Computed values

Q: What does HSE06 give for higher manganese silicide Mn4Si7 (+1.6% strain applied along the [001] axis)?
A: The calculated lowest direct bandgap is 1.437 eV.
Experimentally, Mn4Si7 (P-4c2) has a smallest direct gap of 0.9 eV (film, optical absorption).

Task: estimate the PBEsol result for Cd2Zn2S3Se [P3m1].
Answer: c13 44.61 GPa, c33 119.7 GPa, c44 18.75 GPa, Poisson's ratio (Voigt–Reuss–Hill average) 0.346, polycrystalline longitudinal sound velocity 4.425 km/s and S-wave velocity of the polycrystalline material 2.148 km/s

Q: What does BEEF-vdW give for RuCo6 [C2/m]?
A: The magnetization M is 1.32 μB per atom.

Task: estimate the r²SCAN result for Ag9Cu [C2/m].
Answer: unit-cell parameter a 20.28 Å, b-axis lattice constant 2.865 Å, cell length c 5.831 Å, mass per unit volume 10.24 g cm⁻³, mean distance to the closest neighbouring atom 2.815 Å and conventional unit cell angle β 98.30 deg

Task: estimate the PET-OMAD-S (machine-learned potential) result for Zr2CoNi [Amm2].
Answer: average volume per atom 15.9 Å³/atom

Task: estimate the SCAN result for MgPb3Se3Te [Pmm2].
Answer: average volume per atom 28.5 Å³/atom

Q: What does WC give for Mg2ZrPbO6 [R3] (biaxial ε∥ = +3%, (0001) plane)?
A: The calculated Eg is 2.28 eV.

Task: estimate the HSE06 result for Sr2PtGe [R3m].
Answer: compression modulus 22 GPa